- AuIn2 (space group No. 225): SCAN E_f -0.40 eV/atom [expt.: formation enthalpy = -18 kcal/mol (298.15 K)]
- β-Ag2Te: DFT-r2SCAN E_f -0.09 eV/atom [expt.: formation enthalpy = -36 kJ/mol, or -0.124 eV/atom (298.15 K)]
- chalcopyrite ZnGeAs2 (space group I-42d): HSEsol E_f -0.22 eV/atom [expt.: formation enthalpy = -73.2 kJ/mol]
- α-BeSO4: PBE0 E_f -1.92 eV/atom [expt.: formation enthalpy = -288.05 kcal/mol (α, 298 K)]
- monoclinic W18O49: PET-OMATPES (a learned potential that was trained on r2SCAN), at its own relaxed structure and not DFT's E_f -2.24 eV/atom [expt.: formation enthalpy = -13800 kJ/mol (monoclinic)]
- Th3N4 (space group No. 166): r2SCAN0 E_f -1.91 eV/atom [expt.: formation enthalpy = -1290 kJ/mol (298 K, direct measurement of the heat of formation)]
- tetradymite-type Sb2Te2Se: DFT-PBEsol E_f -0.18 eV/atom
- defect chalcopyrite CdGa2S4 (space group No. 82): optB88-vdW E_f -0.74 eV/atom
- rock-salt TaC (space group No. 225): r2SCANh E_f -0.71 eV/atom [expt.: formation enthalpy = -150.7 kJ/mol (fcc, 298 K)]
- scheelite-type PbWO4 (space group I41/a): r2SCAN, corrected for spin-orbit coupling E_f -2.01 eV/atom [expt.: formation enthalpy = -1121.3 kJ/mol (tetragonal, 298 K)]
- CdO (space group No. 225): DFT-PBE E_f -1.01 eV/atom [expt.: formation enthalpy = -258.35 kJ/mol, or -1.3388 eV/atom (monteponite)]
- CrCl2 (space group No. 58): BEEF-vdW E_f -1.18 eV/atom [expt.: formation enthalpy = -395.4 kJ/mol, or -1.366 eV/atom (orthorhombic, 298 K)]
- β-NaFeO2-type LiInS2: DFT-HSE06 E_f -1.08 eV/atom
- marcasite-type RuAs2: PBE+D3 E_f -0.42 eV/atom
- Sr3Cu2Sc2O5S2 (space group No. 139): r2SCANh E_f -2.69 eV/atom
- Cd4P2I3 (space group No. 61): r2SCAN+rVV10 E_f -0.44 eV/atom